First-principles data

Compound & Symmetry & Theory & Result & measured \\
\hline
BaZnAsF & P4/nmm, no. 129 & r²SCAN & mean linear thermal expansion at 300 K 16.3 ppm/K; mean linear thermal expansion from 300 to 1000 K 16.8 ppm/K; fully quasi harmonic thermal expansion at 300 K 17.7 ppm/K; mean Gruneisen parameter at 300 K 1.44; thermal pressure at 300 K 2.6 MPa/K; zero point swelling 0.54 % of volume & - \\
Sr$_2$Ti$_2$As$_2$OF$_2$ & I4/mmm, no. 139 & r²SCAN & mean linear thermal expansion at 300 K 10.8 ppm/K; mean linear thermal expansion from 300 to 1000 K 11.6 ppm/K; fully quasi harmonic thermal expansion at 300 K 11.3 ppm/K; mean Gruneisen parameter at 300 K 1.14; thermal pressure at 300 K 2.4 MPa/K; zero point swelling 0.56 % of volume & - \\
BaSr3O4 & Cmmm & r²SCAN & mean linear thermal expansion at 300 K 13.5 ppm/K; mean linear thermal expansion from 300 to 1000 K 14.3 ppm/K; fully quasi harmonic thermal expansion at 300 K 14.4 ppm/K; mean Gruneisen parameter at 300 K 1.68; thermal pressure at 300 K 3.5 MPa/K; zero point swelling 0.61 % of volume & - \\
barium silver arsenide BaAgAs & P6$_3$/mmc, no. 194 & r2SCAN+rVV10 & mean linear thermal expansion at 300 K 14.4 ppm/K; mean linear thermal expansion from 300 to 1000 K 14.7 ppm/K; fully quasi harmonic thermal expansion at 300 K 15.6 ppm/K; mean Gruneisen parameter at 300 K 1.49; thermal pressure at 300 K 2.2 MPa/K; zero point swelling 0.34 % of volume & - \\
orthorhombic bismuth tantalate & - & r²SCAN & mean linear thermal expansion at 300 K 3.4 ppm/K; mean linear thermal expansion from 300 to 1000 K 4.2 ppm/K; fully quasi harmonic thermal expansion at 300 K 3.4 ppm/K; mean Gruneisen parameter at 300 K 0.44; thermal pressure at 300 K 1.0 MPa/K; zero point swelling 0.39 % of volume & - \\
GeSi$_7$O$_{16}$ & P3$_1$21, no. 152 & r²SCAN & mean linear thermal expansion at 300 K 7.0 ppm/K; mean linear thermal expansion from 300 to 1000 K 8.8 ppm/K; fully quasi harmonic thermal expansion at 300 K 7.1 ppm/K; mean Gruneisen parameter at 300 K 0.43; thermal pressure at 300 K 0.83 MPa/K; zero point swelling 0.91 % of volume & - \\
LaCrTeO$_6$ & P$\bar{3}$1c, no. 163 & r2SCAN+U & mean linear thermal expansion at 300 K 3.6 ppm/K; mean linear thermal expansion from 300 to 1000 K 4.8 ppm/K; fully quasi harmonic thermal expansion at 300 K 3.6 ppm/K; mean Gruneisen parameter at 300 K 0.66; thermal pressure at 300 K 1.5 MPa/K; zero point swelling 0.54 % of volume & - \\
Ta$_2$AlC MAX phase & P6$_3$/mmc, no. 194 & r²SCAN & mean linear thermal expansion at 300 K 6.0 ppm/K; mean linear thermal expansion from 300 to 1000 K 7.0 ppm/K; fully quasi harmonic thermal expansion at 300 K 6.2 ppm/K; electrons part of thermal expansion 0.1 ppm/K; mean Gruneisen parameter at 300 K 1.55; thermal pressure at 300 K 3.7 MPa/K & linear thermal expansion coefficient 8.3 10⁻⁶/K (average over a and c axes, high-temperature diffraction) \\
CuAu-type copper indium sulfide & - & r²SCAN & mean linear thermal expansion at 300 K 9.0 ppm/K; mean linear thermal expansion from 300 to 1000 K 9.8 ppm/K; fully quasi harmonic thermal expansion at 300 K 9.4 ppm/K; mean Gruneisen parameter at 300 K 1.10; thermal pressure at 300 K 2.0 MPa/K; zero point swelling 0.55 % of volume & - \\
calcium gallium oxide Ca$_2$Ga$_2$O$_5$ & Ima2, no. 46 & r²SCAN & mean linear thermal expansion at 300 K 10.5 ppm/K; fully quasi harmonic thermal expansion at 300 K 11.2 ppm/K; mean Gruneisen parameter at 300 K 1.63; thermal pressure at 300 K 4.4 MPa/K; zero point swelling 0.84 % of volume; volume at 300 K 12.24 Å³/atom & - \\
CuAu-ordered InGaP$_2$ & P$\bar{4}$m2, no. 115 & r²SCAN & mean linear thermal expansion at 300 K 5.3 ppm/K; mean linear thermal expansion from 300 to 1000 K 6.0 ppm/K; fully quasi harmonic thermal expansion at 300 K 5.4 ppm/K; mean Gruneisen parameter at 300 K 0.74; thermal pressure at 300 K 1.2 MPa/K; zero point swelling 0.43 % of volume & - \\
melilite-type Ba$_2$MgGe$_2$O$_7$ & - & r²SCAN & mean linear thermal expansion at 300 K 8.5 ppm/K; mean linear thermal expansion from 300 to 1000 K 9.6 ppm/K; fully quasi harmonic thermal expansion at 300 K 8.7 ppm/K; mean Gruneisen parameter at 300 K 1.03; thermal pressure at 300 K 2.0 MPa/K; zero point swelling 0.65 % of volume & - \\
bismuth selenide Bi$_3$Se$_4$ & R$\bar{3}$m, no. 166 & r2SCAN+rVV10 & mean linear thermal expansion at 300 K 18.8 ppm/K; mean Gruneisen parameter at 300 K 1.29; thermal pressure at 300 K 1.8 MPa/K; zero point swelling 0.33 % of volume; volume at 300 K 29.59 Å³/atom; density at 300 K 7.56 g/cm³ & volume 29.67 Å³/atom (diffraction) \\
NaMgBO$_3$ & C2/c, no. 15 & r²SCAN & mean linear thermal expansion at 300 K 15.8 ppm/K; fully quasi harmonic thermal expansion at 300 K 17.8 ppm/K; mean Gruneisen parameter at 300 K 1.50; thermal pressure at 300 K 4.2 MPa/K; zero point swelling 1.28 % of volume; volume at 300 K 10.11 Å³/atom & volume 10.02 Å³/atom (295 K, diffraction) \\
VTe2 & C2/m & r2SCAN+rVV10 & mean linear thermal expansion at 300 K 15.5 ppm/K; electrons part of thermal expansion 0.1 ppm/K; mean Gruneisen parameter at 300 K 0.94; thermal pressure at 300 K 1.5 MPa/K; zero point swelling 0.43 % of volume; volume at 300 K 26.27 Å³/atom & volume 24.47 Å³/atom (diffraction) \\
tetragonal chromium monoboride & - & r²SCAN & mean linear thermal expansion at 300 K 6.6 ppm/K; mean linear thermal expansion from 300 to 1000 K 8.9 ppm/K; fully quasi harmonic thermal expansion at 300 K 6.8 ppm/K; electrons part of thermal expansion 0.3 ppm/K; mean Gruneisen parameter at 300 K 1.44; thermal pressure at 300 K 4.9 MPa/K & CrB (Cmcm): linear thermal expansion coefficient 12.3 10⁻⁶/K (300 to 1300 K) \\